Computed values

Q: What does DFT (PBEsol) give for the (101) surface of ZnMn2Zr3 [P4/mmm] (9.1-Å-thick slab)?
A: The electronic density of states near the Fermi level (within about 0.2 eV) is 0.886 states/eV per atom, the spin polarisation of the electronic states near the Fermi level is -12.73 % and the largest on-site spin moment is 3.525 μB.

Q: What does DFT (PBEsol) give for a neutral Rh-on-Sc antisite in ScRhNiZn [F-43m] (32-atom cell)?
A: The electronic density of states near the Fermi level (within about 0.4 eV) is 0.521 states/eV per atom.

Q: What does hybrid DFT (HSE06) give for the (010) surface of Au4PdSc [C2/m] (12.9-Å-thick slab) (remark: doubtful: it includes the strain energy of another functional's geometry)?
A: The surface energy γ is 1.16 J/m2.

Task: estimate the rVV10 result for an ultrathin sheet of SbAsTe3 [Pnma] (3 layers thick).
Answer: electron affinity χ 4.45 eV

Task: estimate the DFT (r2SCAN) result for Li2TeS3 [P2_1/c].
Answer: calculated bandgap 0.84 eV
Experimentally, it has an optical gap of 1.95 eV (at an unstated temperature, from the optical absorption spectrum).

Q: What does HSE03 give for Pd3Au4Mn2 [C2/m] (remark: not the ground state)?
A: The calculated bandgap is 0.00 eV.

Task: estimate the MACE-MPA-0 (machine-learned potential) result for the (10-10) surface of InCuGd [P-62m] (6.4-Å-thick slab).
Answer: surface energy γ 1.14 J/m2

Task: estimate the SOGGA result for the (11-20) surface of Zn3Mg2Se4Te [R3m] (4.1-Å-thick slab).
Answer: surface energy γ 0.30 J/m2

Q: What does SevenNet-0 (machine-learned potential) give for RhTa [Pmma]?
A: The cell volume per atom is 16.1 Å3/atom.

Task: estimate the DFT (r2SCAN) result for Sn2Mg5SrO [Cm].
Answer: cell volume per atom 21.6 Å3/atom

Task: estimate the DFT (LDA) result for Ga3FeNb2 [P6_3/mmc].
Answer: electronic density of states near the Fermi level (within about 0.4 eV) 0.707 states/eV per atom, spin polarisation of the electronic states near the Fermi level -1.96 % and largest on-site spin moment 0.355 μB

Q: What does DFT (LDA) give for As substituting for Sn (6-fold site) in Ni3Sn2 [C2/m] (1 in 12) (remark: doubtful: it includes the strain energy of another functional's geometry)?
A: The energy of substitution is 0.10 eV.

Q: What does SevenNet-0 (machine-learned potential) give for a Ge-for-In substitution (site 2 of 4) in GaIn3As4 [Amm2] (1 out of 12)?
A: The energy of substitution is 0.51 eV.

Q: What does PBEsol+D3 give for the neutral Ga vacancy (next to 1 As, 1 Ga and 2 P) in Ga2PAs [P2_1/m] (32-atom supercell, elemental reference states) (remark: doubtful: it includes the strain energy of another functional's geometry)?
A: The energy of formation is 2.69 eV.

Q: What does hybrid DFT (HSE06) give for the (11-20) surface of Pb2MgS3 [P-3m1] (12.0-Å-thick slab) (remark: doubtful: the cells may differ in a second way, such as a distortion that only some of them made, so their differences needn't come from the stated change)?
A: The calculated bandgap is 2.23 eV.

Q: What does SevenNet-0 (machine-learned potential) give for BiAgCsCl6 [C2]?
A: The bulk modulus B is 12 GPa.

Q: What does hybrid DFT (HSE06) give for a Fe-for-Co substitution in CoLa4Mg [F-43m] (1 out of 4)?
A: The electronic density of states near the Fermi level (within about 0.4 eV) is 0.806 states/eV per atom.

Q: What does HSE12 give for the (100) surface of Al3PAs2 [I-4m2] (7.9-Å-thick slab)?
A: The electron affinity χ is 4.08 eV.

Q: What does DFT (PBEsol) give for the neutral Sb vacancy (6-fold site) in a sheet of BiScSb2Se6 (periodic cell with 20 atoms) (remark: doubtful)?
A: The work function is 5.81 eV.

Task: estimate the r²SCAN+rVV10 result for the (010) surface of InTl4I5 [Immm] (6.9-Å-thick slab).
Answer: calculated minimum direct band gap 2.838 eV

Task: estimate the DFT (r2SCAN) result for a neutral N vacancy (site 2 of 2) in Ga3N2P [R3] (24-atom cell).
Answer: mean radial shift ⟨Δr⟩ of the defect's first neighbours (negative if inward) -0.003 Å and maximum displacement of a host atom from its unrelaxed position 0.248 Å

Task: estimate the r²SCAN+SOC result for the (100) surface of Ir2Ca3B [C2/c] (9.0-Å-thick slab).
Answer: calculated bandgap 0.00 eV

Task: estimate the PET-OMat-S (machine-learned potential) result for a Mg-for-Co substitution in Heusler GaMnCo2 [Fm-3m] (1 out of 16).
Answer: energy of substitution 1.16 eV

Task: estimate the hybrid DFT (HSE06) result for the neutral Co vacancy in Al3Co2Nb [P4/mmm] (24-atom supercell, elemental reference states) (remark: doubtful: it includes the strain energy of another functional's geometry).
Answer: energy of formation 1.00 eV

Task: estimate the HLE17 result for BiAgBaS3 [P2_1/m].
Answer: conduction-band effective mass 0.48 mₑ

Q: What does r²SCAN+D3(BJ) give for the neutral Pd vacancy (site 3 of 4) in BiCu2Pd9 [P4/mmm] (24-atom supercell, elemental reference states)?
A: The energy of formation is 1.32 eV.

Q: What does PET-OMat-S (machine-learned potential) give for a Mn-for-Fe substitution in filled skutterudite Fe4EuSb12 (1 out of 8) (remark: not the ground state)?
A: The energy of substitution is 0.16 eV.

Task: estimate the PET-OMat-S (machine-learned potential) result for W2ZnCaO8 [I-4].
Answer: highest Γ-point phonon frequency of the simulation cell 837.8 1/cm

Q: What does r²SCAN+D3(BJ) give for an Al-for-Sn substitution in SnZrSe4 [P2_1/m] (1 out of 6)?
A: The unit-cell parameter a is 8.985 Å, the b-axis length is 3.768 Å, the unit-cell parameter c is 9.094 Å, the mean dopant-site bond length (CN = 6) is 2.597 Å and the change in average atomic volume is -2.088 %.

Q: What does DFT (r2SCAN) give for the neutral In vacancy (site 1 of 7) in In7As6Sb [P1] (28-atom supercell, elemental reference states)?
A: The energy of formation is 3.46 eV.

Task: estimate the SCAN result for pyrite-type GeN2 (remark: doubtful: it includes the strain energy of another functional's geometry).
Answer: ΔEf 0.18 eV/atom

Task: estimate the vdW-DF-cx result for an Ag-for-Ti substitution in hexagonal TiZnO3 (1 out of 8).
Answer: net spin magnetic moment per cell 1 μB and largest on-site spin moment 0.314 μB